Computed values

Calculations on Fe2NS3 (space group Cc, #9) with HSE06 yield a maximum atom-resolved spin moment of 0.971 μB.
Calculations on half-Heusler BiErNi (space group F-43m, #216) with PBEsol+U yield a maximum atom-resolved spin moment of 2.984 μB.
With PBEsol, we obtain for AlMnSn (space group P4/nmm, #129) (up-up-down-down spin configuration) a maximum atom-resolved spin moment of 2.149 μB, an energy relative to the solution from a ferromagnetic initial guess of 58.95 meV per Mn atom and a density of states within about 0.4 eV of the Fermi energy of 0.608 states/eV per atom.
Calculations on Cl2CrF4La (space group I4/mmm, #139) ((001)-plane biaxial strain: +2%) with LDA yield a maximum atom-resolved spin moment of 2.647 μB, a MAE (positive for easy axis) of 0.005 meV atom⁻¹, a magnetocrystalline anisotropy energy density (positive for an easy axis) of 0.035 MJ/m³, an orbital contribution to the magnetic moment of the most magnetic element of -0.056 μB, an energy difference ΔE with respect to the unstrained lattice of 9.985 meV atom⁻¹ and a mean in-plane stress (negative in compression) of 3.886 GPa.
Calculations on Fe2Ge2Yb (space group I4/mmm, #139) (collinear AFM, moments changing sign from one (001) plane to the next) with r²SCAN+rVV10 yield a maximum atom-resolved spin moment of 2.668 μB and a total energy with respect to the ferromagnetically initialised solution of 5.68 meV per Fe atom.
Calculations on wolframite nickel tungstate (up-up-down-down spin configuration) with LDA yield a maximum atom-resolved spin moment of 1.433 μB and an energy relative to the FM-initialized state of -17.61 meV per Ni atom. Experimentally, NiWO4 (P2/c) has an ordered moment of 2.25 μB (for Ni, by neutron diffraction, on a single crystal).
With HSE12s, we obtain for hematite (ferric oxide) (external pressure of 5 GPa) (remark: doubtful: the result may owe much to the strain of another method's geometry) a maximum atom-resolved spin moment of 1.029 μB. Experimentally, Fe2O3 (α, corundum, R-3c) at ambient pressure has an ordered moment of 5 μB (for Fe, approximate, neutron diffraction).
Calculations on WNi7 (space group Fm-3m) (+0.8% uniaxial strain along [111]) with LDA (remark: doubtful) yield a maximum atom-resolved spin moment of 0.000 μB.